DFT results

crystal; space group; system; theory; remark; result; experiment
La3 Ni1 Pd2 Sn3; P31m; Al at the Sn position (Al(Sn)), 1/9 substitution; HSE06; -; DOS near EF (about ±0.4 eV) 0.275 states/eV per atom; -
Al7 Co1 Ta2 Ti2; Imm2; neutral Ti-site vacancy (V(Ti)) (site 1 of 2), cell size N_atoms = 24; PBEsol; -; "DOS near EF (about ±0.4 eV) 0.539 states/eV per atom; cell spin magnetic moment 0.000 μB; maximum spin magnetic moment on a single atom 0.000 μB"; -
Al4 Ni3 Ru1; P4/mmm; Fe at the Ni position (Fe(Ni)) (next to 8 Al and 6 Ni), 1/12 substitution; PBEsol; -; "DOS near EF (about ±0.4 eV) 0.445 states/eV per atom; electron spin polarization in an energy window around EF 2.04 %; cell spin magnetic moment 0.615 μB; maximum spin magnetic moment on a single atom 0.679 μB"; -
Fe2 Mn1 Ni3(100) surface; C2/m; d_slab = 14.9 Å; PBEsol; doubtful; "DOS near EF (about ±0.2 eV) 1.361 states/eV per atom; electron spin polarization in an energy window around EF -29.03 %; maximum spin magnetic moment on a single atom 2.774 μB"; -
S1 Sb4 Se3 Te2; Cm; neutral Sb-site vacancy (V(Sb)) (site 3 of 4), cell size N_atoms = 30; r²SCAN+D4; -; "computed largest eigenvalue gap in the neighborhood of the Fermi level 0.341 eV; computed ε(lowest unoccupied) − ε(highest occupied) 0.000 eV"; -
AgAlS2; Pna21; (100) surface, 13.2 Å film; optB88-vdW; -; IP 6.07 eV; -
O2 Rb1 Tm1; R-3m; -; PBEsol; -; V/N 16.3 Å³ per atom; volume = 16.57 Å³/atom (diffraction)
Ir2 Zr1; I4_1/amd; -; r²SCAN+SOC; -; DOS near EF (about ±0.4 eV) 0.609 states/eV per atom; -
Mg3MoN3; Cmcm; -; v2-sregTM; -; computed bandgap energy 0.00 eV; -
Cu1 Ga1 Y2(110) surface; Fm-3m; d_slab = 4.9 Å; HSE06; doubtful; E_vac − EF 3.49 eV; -
Au1 La1 S2(001) surface; Pmma; d_slab = 11.5 Å; r2SCAN; -; electron affinity (EA) 3.53 eV; -
Ga1 Nb4 Se2 Te6; Imm2; neutral Te-on-Se antisite (Te(Se)), cell size N_atoms = 26; r2SCAN; doubtful: the average over energy may be far from the value at the Fermi level itself, and can even change the other way; DOS near EF (about ±0.4 eV) 0.444 states/eV per atom; -